formula & symmetry & case & method & remark & result & experiment \\
\hline
Ra4SrO5 & I4/m & - & PBEsol & - & elastic constant C13 42.59 GPa; elastic constant C33 119.0 GPa; elastic constant C44 31.19 GPa; Poisson's ratio (Hill average) 0.288; longitudinal speed of sound in a polycrystal 3.733 km/s; transverse speed of sound in a polycrystal 2.035 km/s & - \\
orthorhombic C₄Cs₃N₄Rb & Fmm2, orthorhombic & - & HSE06 & - & formation energy -0.3 eV per atom & - \\
tetragonal GeTe₄Zn₂ & I4̄2m, tetragonal & - & HSE06 & without LO-TO splitting & highest zone-center phonon 234 cm⁻¹ & - \\
CsSiSe3 & P-1 & - & TASK & doubtful & electron effective mass 1.72 electron masses & - \\
trigonal C₄MoSi₂W & P3m1, trigonal & +1% uniaxial strain parallel to [0001] & r2SCAN & - & lattice constant a 3.092 Å; lattice constant c 11.14 Å; density 6.909 g/cm³; mean distance to the nearest neighbour 1.927 Å; shortest distance from C to its first shell of neighbours 1.885 Å; longest distance from C to its first shell of neighbours 2.130 Å & - \\
cubic Hf₃Zn & Pm3̄m, cubic & - & SG4 & - & volume 19 Å³ per atom & - \\
triclinic Mg₆S₂SeTe₃ & P1, triclinic & - & PBEsol & - & lowest optical phonon at the zone centre (negative if imaginary) 43.71 cm⁻¹ & - \\
orthorhombic B₂NP & Pmc2₁, orthorhombic & (001)-plane biaxial strain: +3.6%, cell clamped out of plane & r²SCAN0 & - & calculated band gap 2.6 eV & - \\
orthorhombic InKS & Cmcm, orthorhombic & - & HSE06 & - & volume 30 Å³ per atom & - \\
C2HgN2S2 & C2/m & at 1 GPa & rVV10 & - & volume 19 Å³ per atom & C2HgN2S2 (C2/m) at ambient pressure: volume 20.12 Å³/atom (diffraction) \\
monoclinic SbScSe₃ & P2₁/m, monoclinic & -2% uniaxial strain parallel to [100] & PET-OMAD-S+D3(BJ) (machine-learned potential) & - & volume 24 Å³ per atom & - \\
rhombohedral GeSi₂Sn₂ & R3m, rhombohedral & -2.4% uniaxial strain parallel to [0001] & PBEsol & without LO-TO splitting & highest zone-center phonon 398 cm⁻¹ & - \\